LDA run on chalcopyrite-type NaPN₂ (110), d_slab = 7.0 Å (remark: doubtful: it includes the strain energy of another functional's geometry) finished: γ_surf = 1.75 J/m^2
r²SCAN run on AlNbO₄ (010) (#60), d_slab = 16.9 Å finished: γ_surf = 1.26 J/m^2
PBEsol+D3(BJ) run on GeAsSe (Pnna), sheet, 3 layers finished: ionisation energy = 5.55 eV
PBE run on TaC, (001)-oriented slab, thickness ~11 Å, Zr replacing the outermost Ta atoms finished: density of states within about 0.2 eV of the Fermi energy = 0.332 states/eV per atom
PBEsol run on tetragonal ZrO₂ (100), d_slab = 5.4 Å finished: ionisation energy = 4.73 eV
PBEsol run on LiInF₄ (#65) finished: density = 4.493 g/cm3, average nearest-neighbor distance ⟨d_NN⟩ = 2.011 angstrom, average bond length from Li to its 2 closest atoms = 2.003 angstrom
WC run on NiCu2 (Immm) finished: density of states within about 0.2 eV of the Fermi energy = 0.578 states/eV per atom, mean magnitude of the group velocity on the Fermi surface = 4.593 10⁵ m/s
HSE06@PBE run on demicheleite-(Cl) (BiSCl) finished: theoretical maximum gap around the Fermi energy = 2.414 eV, theoretical electronic gap between occupied and empty levels = 2.414 eV [expt.: band gap = 1.9 eV (powder)]
LDA run on Sc₃Al₂GaN₆ (#146), V_N⁰ defect (site 2 of 4), 24-atom supercell (remark: doubtful: the moment doesn't fit the electron count, so bands are partly filled on this k-mesh) finished: total spin magnetic moment of the cell = 0.629 μ_B, highest spin magnetic moment among all atomic sites = 0.160 μ_B
r²SCAN run on Cs3As2I9 (P-3m1) finished: average electron effective mass = 0.27 m₀
PBEsol run on willemite-II Si3N4 (I-43d) finished: lattice constant a = 6.451 angstrom
SevenNet-l3i5 (machine-learned potential) run on tetragonal rutile VO₂ (001), d_slab = 7.1 Å finished: γ_surf = 1.30 J/m^2
PBE run on GdVO₄ (#141) finished: lattice constant a = 7.280 angstrom, unit cell dimension c = 6.378 angstrom [expt.: a = 7.18, c = 6.3 Å (ZrSiO4 type)]
AM05 run on kesterite Cu₂ZnSnSe₄, Cu_Sn⁰ defect, 32-atom supercell finished: theoretical electronic gap between occupied and empty levels = 0.000 eV
PBEsol run on Mg (#225), V_Mg⁰ defect, 27-atom supercell finished: density of states within about 0.4 eV of the Fermi energy = 0.503 states/eV per atom
PBEsol run on CuPt-ordered InGaP2 (R3m), (11-20) surface, 6.0 Å film finished: electron affinity χ = 4.86 eV